First-principles data

1. Fe2Al13 intermetallic in P-1, #2: r2SCAN net magnetic moment 0.00 μB per atom
2. strontium vanadium selenide SrVSe3 in P2_1, #4: HSE06 calculated least direct gap 0.98 eV
3. BiGaTeO6 in P-31c, (10-10) surface: r2SCAN surface energy 0.90 J/m²
4. sodium cadmium oxide Na4CdO3 in Cc, #9: HSE06 calculated band gap 2.36 eV
5. magnesium cadmium selenide MgCdSe2 in Pna2_1, #33: r2SCAN density 4.44 g/cm³, energy above competing phases 2 meV/atom, cohesive energy 3.08 eV/atom
6. strontium niobium oxide Sr3Nb2O8 in R-3m, #166: the Bethe-Salpeter equation for an X-ray absorption spectrum (on r2SCAN's bands) cross-section at the first peak of the O K edge by the Bethe-Salpeter equation 2.53 Mb
7. lithium tantalum boride LiTa3B8 in P6/mmm, #191, element: Li: r2SCAN, harmonic lowest optical phonon at Γ (negative if imaginary) by r2SCAN 78 cm⁻¹, highest phonon at Γ without the LO shift by r2SCAN 866 cm⁻¹, lowest phonon among the waves that double the cell (negative if imaginary) by r2SCAN 24 cm⁻¹, most imaginary phonon (negative, or 0 if there is none) by r2SCAN 0 cm⁻¹, top of the phonon spectrum by r2SCAN 873 cm⁻¹, mean phonon frequency by r2SCAN 485 cm⁻¹
8. Y2B4C in Immm, #71: r2SCAN bulk modulus 165 GPa
9. K2CuTaSe4 in Fddd: Boltzmann equation in r2SCAN mean width of the phonons, as a share of their frequency, at 300 K by the Boltzmann equation in r2SCAN 8.49 %
10. copper vanadium oxide CuVO4 in Imma, #74: r2SCAN's bands fitted to HSE06's (with spin-orbit coupling) band gap of the bands used, in HSE06 with spin-orbit coupling 1.88 eV
11. Ca3MgFe2(CO3)6 in P-1, #2: Boltzmann equation in r2SCAN+U (remark: without scattering by spins) ratio of the best direction's lattice thermal conductivity to the worst's at 300 K by the Boltzmann equation in r2SCAN+U 1.28, lattice thermal conductivity in its worst direction at 300 K by the Boltzmann equation in r2SCAN+U 3.34 W/(m K), mean lattice thermal conductivity in r2SCAN+U at 300 K 3.84 W/(m K)
12. lanthanum silver tin sulfide La3AgSnS7 in P6_3, #173: strained cells' stresses (r2SCAN+rVV10) longitudinal modulus, as AMSET was given it 106 GPa
13. TiNb4Mo3 intermetallic in Pmmm, #47: isotropic Eliashberg theory in r2SCAN superconducting temperature by isotropic Eliashberg theory 4.6 K
14. Ce3GeTe2 in C2/m, (10-1) surface: r2SCAN surface energy 0.56 J/m²
15. magnesium zinc sulfide Mg3ZnS4 in Pmn2_1, #31, temperature: 300, grain: 20: r2SCAN lattice thermal conductivity along c at 300 K by the Boltzmann equation in r2SCAN 14.45 W/(m K)
16. YCu2O4 in C2/c: r2SCAN+U formation energy -1.93 eV per atom
17. Mg4Se3S in R3m, #160: r2SCAN+rVV10 lattice thermal conductivity in its best direction at 300 K by the Boltzmann equation in r2SCAN 18.15 W/(m K)
18. strontium vanadium oxide SrV10O15 in Cmce, #64: r2SCAN+U bulk modulus 172 GPa
19. calcium iridium oxide Ca4IrO6 in R-3c, #167: r2SCAN formation energy -2.60 eV per atom
20. tetragonal yttrium digermanate: HSEsol calculated band gap 5.91 eV
21. Ir3Sn7 intermetallic in Im-3m, #229: r2SCAN net magnetic moment 0.00 μB per atom
22. wolframite-type scandium orthoniobate in P2/c, #13: HSE06 calculated least direct gap 5.20 eV [lab value: band gap = 4.8 eV (monoclinic wolframite-type, powder, UV-vis diffuse reflectance)]
23. lithium copper oxide LiCuO in I4/mmm, #139: r2SCAN density 4.26 g/cm³, cohesive energy 4.07 eV/atom
24. indium tungsten oxide InWO4 in P2/c, #13: r2SCAN (remark: the magnetic order is undecided) net magnetic moment 0.00 μB per atom
25. uranium iridium silicide UIr2Si2 in I4/mmm, #139, (001) surface plane: r2SCAN surface energy 1.81 J/m²
26. La2Pd2O5 in P42/m: r2SCAN electronic permittivity by r2SCAN 6.57
27. Na2ZnSi2O6 in C2/c, #15, (100) surface plane: r2SCAN surface energy 0.92 J/m²
28. magnesium zinc beryllium oxide MgZn2BeO4 in Pmn2_1, #31: r2SCAN volume 10.3 Å³ per atom
29. Sr3Bi2O in Cmcm, (150) surface: r2SCAN+rVV10 work function 3.38 eV
30. silver iron tin telluride Ag2FeSnTe4 in I-42m, #121: r2SCAN volume 31.9 Å³ per atom
31. copper platinum fluoride CuPtF6 in P-1, #2: r2SCAN shear modulus 18 GPa, Young's modulus 48 GPa
32. In2Ga intermetallic in C2/m, #12: r2SCAN+rVV10 net magnetic moment 0.00 μB per atom